Calculated properties

Within DFT (PBEsol), GeSiCSn (space group Pm) (-1% biaxial strain in the (010) plane) is found to have a lattice constant a of 6.633 Å, a lattice constant b of 3.298 Å, a lattice constant c of 6.694 Å, a density of 5.380 g/cm³, a mean distance to the nearest neighbour of 2.092 Å and a shortest distance from Si to its first shell of neighbours of 1.836 Å. Within DFT (PBE), marcasite-type osmium diphosphide (space group Pnnm, orthorhombic) ([010] axis strained uniaxially by +1.6%) is found to have a lattice constant a of 5.105 Å, a lattice constant b of 6.032 Å, a lattice constant c of 2.947 Å, a density of 9.230 g/cm³, a mean distance to the nearest neighbour of 2.305 Å and a shortest distance from Os to its first shell of neighbours of 2.387 Å. Measurements on OsP2 (Pnnm) find a = 5.084, b = 5.874, c = 2.904 Å (120 K, diffraction, on the paper's own axes). Measurements on unstrained OsP2 (orthorhombic, Pnnm) find a density of 9.47 g/cm³. ordered W0.25Mo0.75O3 (space group Pm, monoclinic) ([100] axis strained uniaxially by -1.5%) was studied in rVV10, where its lattice constant a equals 3.848 Å, its lattice constant b equals 3.742 Å, its lattice constant c equals 14.25 Å, its density equals 5.371 g/cm³, its mean distance to the nearest neighbour equals 1.786 Å and its shortest distance from Mo to its first shell of neighbours equals 1.687 Å. Within DFT-LDA, ordered Ta0.5Nb0.5C (space group P-6m2, hexagonal) (ε_biax = +0.8% in the (0001) plane) is found to have a lattice constant a of 3.691 Å, a lattice constant c of 4.355 Å, a density of 9.627 g/cm³, a mean distance to the nearest neighbour of 2.131 Å, a shortest distance from C to its first shell of neighbours of 2.131 Å and a longest distance from C to its first shell of neighbours of 2.178 Å. Within DFT (r2SCAN), lead zirconium oxide (Pb3Zr2O7) (space group I4/mmm, tetragonal) is found to have a lattice constant a of 4.156 Å, a lattice constant c of 21.05 Å, a density of 8.369 g/cm³, a mean distance to the nearest neighbour of 2.197 Å, a shortest distance from Zr to its first shell of neighbours of 2.078 Å and a longest distance from Zr to its first shell of neighbours of 2.124 Å. ZnCdHg2S2Te2 (space group P3m1) (+2% biaxial strain in the (0001) plane) was studied in DFT-LDA, where its lattice constant a equals 4.334 Å, its lattice constant c equals 27.50 Å, its density equals 6.669 g/cm³, its mean distance to the nearest neighbour equals 2.521 Å, its shortest distance from S to its first shell of neighbours equals 2.302 Å and its longest distance from S to its first shell of neighbours equals 2.610 Å. potassium rubidium bismuth chloride (K2RbBiCl6) (space group Fm-3m, cubic) was studied in DFT (PBEsol), where its lattice constant a equals 11.39 Å, its density equals 2.634 g/cm³, its mean distance to the nearest neighbour equals 2.981 Å, its shortest distance from Rb to its first shell of neighbours equals 3.016 Å and its longest distance from Rb to its first shell of neighbours equals 3.016 Å. SnSi3Ge4 (space group Pmm2) (+1% biaxial strain in the (001) plane) was studied in DFT (PBE), where its lattice constant a equals 4.104 Å, its lattice constant b equals 8.227 Å, its lattice constant c equals 5.704 Å, its density equals 4.254 g/cm³, its mean distance to the nearest neighbour equals 2.467 Å and its shortest distance from Sn to its first shell of neighbours equals 2.620 Å. Within DFT (PBE), ordered Hf0.25Ti0.75O2 (space group Immm, orthorhombic) ([010] axis strained uniaxially by +1.5%) is found to have a lattice constant a of 6.044 Å, a lattice constant b of 6.724 Å, a lattice constant c of 6.686 Å, a density of 5.501 g/cm³, a mean distance to the nearest neighbour of 1.973 Å and a shortest distance from O to its first shell of neighbours of 1.956 Å. hafnium cobalt nickel silicide (Hf2CoNi2Si4) (space group Imm2, orthorhombic) (under an applied pressure of 2.5 GPa) was studied in DFT (PBE), where its lattice constant a equals 3.864 Å, its lattice constant b equals 6.476 Å, its lattice constant c equals 10.98 Å, its density equals 7.805 g/cm³, its mean distance to the nearest neighbour equals 2.395 Å and its shortest distance from Co to its first shell of neighbours equals 2.304 Å. ruthenium iridium nickel silicide (Ru2IrNiSi8) (space group P2/m, monoclinic) (ε_biax = +0.5% in the (001) plane) was studied in DFT (r2SCAN), where its lattice constant a equals 6.854 Å, its lattice constant b equals 3.932 Å, its lattice constant c equals 6.868 Å, its density equals 6.451 g/cm³, its mean distance to the nearest neighbour equals 2.376 Å and its shortest distance from Si to its first shell of neighbours equals 2.329 Å. YSc2BAs4 (space group Pmmm, orthorhombic) (under an applied pressure of 5 GPa) was studied in DFT (r2SCAN), where its lattice constant a equals 3.577 Å, its lattice constant b equals 5.567 Å, its lattice constant c equals 7.645 Å, its density equals 5.338 g/cm³, its mean distance to the nearest neighbour equals 2.529 Å and its mean distance from the B site to its 6 nearest neighbours equals 2.492 Å. Within DFT (PBEsol), titanium aluminum oxide (TiAlO3) (space group R3c, rhombohedral) ([1-100] axis strained uniaxially by +1%) is found to have a lattice constant a of 4.995 Å, a lattice constant c of 13.32 Å, a density of 4.286 g/cm³, a mean distance to the nearest neighbour of 1.900 Å, a shortest distance from Ti to its first shell of neighbours of 2.003 Å and a longest distance from Ti to its first shell of neighbours of 2.088 Å. SrTaNb2O6 (space group Amm2) was studied in DFT-LDA, where its lattice constant a equals 2.896 Å, its lattice constant b equals 11.64 Å, its lattice constant c equals 7.294 Å, its density equals 7.435 g/cm³, its mean distance to the nearest neighbour equals 2.029 Å and its shortest distance from Nb to its first shell of neighbours equals 1.916 Å. Within DFT (PBEsol), the Co-Fe compound CoFe (space group Cmmm, orthorhombic) is found to have a lattice constant a of 2.789 Å, a lattice constant b of 3.998 Å, a lattice constant c of 3.957 Å, a density of 8.640 g/cm³, a mean distance to the nearest neighbour of 2.420 Å and a shortest distance from Fe to its first shell of neighbours of 2.420 Å. In experiments on CoFe (phase not stated), the density is 8031 kg/m³, or 8.031 g/cm³. Sn3S4Se2 (space group P3m1) (+1.2% biaxial strain in the (0001) plane) was studied in PBE+D3(BJ), where its lattice constant a equals 3.765 Å, its lattice constant c equals 17.37 Å, its density equals 5.002 g/cm³, its mean distance to the nearest neighbour equals 2.632 Å, its shortest distance from S to its first shell of neighbours equals 2.606 Å and its longest distance from S to its first shell of neighbours equals 2.616 Å. ordered W0.25Mo0.75S2 (space group Pmm2, orthorhombic) (ε_biax = +2% in the (010) plane) was studied in r²SCAN+rVV10, where its lattice constant a equals 3.238 Å, its lattice constant b equals 12.32 Å, its lattice constant c equals 5.609 Å, its density equals 5.402 g/cm³, its mean distance to the nearest neighbour equals 2.418 Å and its shortest distance from Mo to its first shell of neighbours equals 2.420 Å. Within DFT (r2SCAN), indium tungsten oxide (In6WO12) (space group R-3, rhombohedral) is found to have a lattice constant a of 9.536 Å, a lattice constant c of 8.973 Å, a density of 7.506 g/cm³, a mean distance to the nearest neighbour of 2.024 Å, a shortest distance from O to its first shell of neighbours of 1.933 Å and a longest distance from O to its first shell of neighbours of 2.255 Å. Measurements on In6WO12 (R-3) find a = 9.472, c = 8.939 Å (diffraction). BiSb3Te6 (space group R3m, rhombohedral) ([1-100] axis strained uniaxially by +0.5%) was studied in PBE+D3(BJ), where its lattice constant a equals 4.315 Å, its lattice constant c equals 59.82 Å, its density equals 6.942 g/cm³, its mean distance to the nearest neighbour equals 3.049 Å, its shortest distance from Bi to its first shell of neighbours equals 3.060 Å and its longest distance from Bi to its first shell of neighbours equals 3.232 Å. Within DFT (PBEsol), a 2D form of WSeTe is found to have a lattice constant a of 3.381 Å, a mean distance to the nearest neighbour of 2.591 Å and a height between the outermost atoms of 3.487 Å. Within PBE+D3(BJ), WSSe (space group P-3m1, trigonal) (ε_biax = +2% in the (0001) plane) is found to have a lattice constant a of 3.278 Å, a lattice constant c of 24.74 Å, a density of 8.508 g/cm³, a mean distance to the nearest neighbour of 2.465 Å, a shortest distance from Se to its first shell of neighbours of 2.540 Å and a longest distance from Se to its first shell of neighbours of 2.541 Å. Pt2InAs (space group Pmn21) was studied in DFT (PBEsol), where its lattice constant a equals 3.703 Å, its lattice constant b equals 6.297 Å, its lattice constant c equals 6.088 Å, its density equals 13.57 g/cm³ and its mean distance to the nearest neighbour equals 2.568 Å. NiAs-type MoN (space group P63/mmc) was studied in DFT (PBE), where its lattice constant a equals 2.857 Å, its lattice constant c equals 5.673 Å, its density equals 9.104 g/cm³, its mean distance to the nearest neighbour equals 2.176 Å, its shortest distance from Mo to its first shell of neighbours equals 2.176 Å and its longest distance from Mo to its first shell of neighbours equals 2.176 Å. As measured, MoN (hexagonal) has a density of 9.18 g/cm³ (theoretical (full) density). Within DFT (PBE), Mg2GeSiN4 (space group Pc, monoclinic) ([010] axis strained uniaxially by +0.75%) is found to have a lattice constant a of 5.122 Å, a lattice constant b of 5.469 Å, a lattice constant c of 8.306 Å, a density of 3.715 g/cm³, a mean distance to the nearest neighbour of 1.855 Å and a shortest distance from Mg to its first shell of neighbours of 2.072 Å.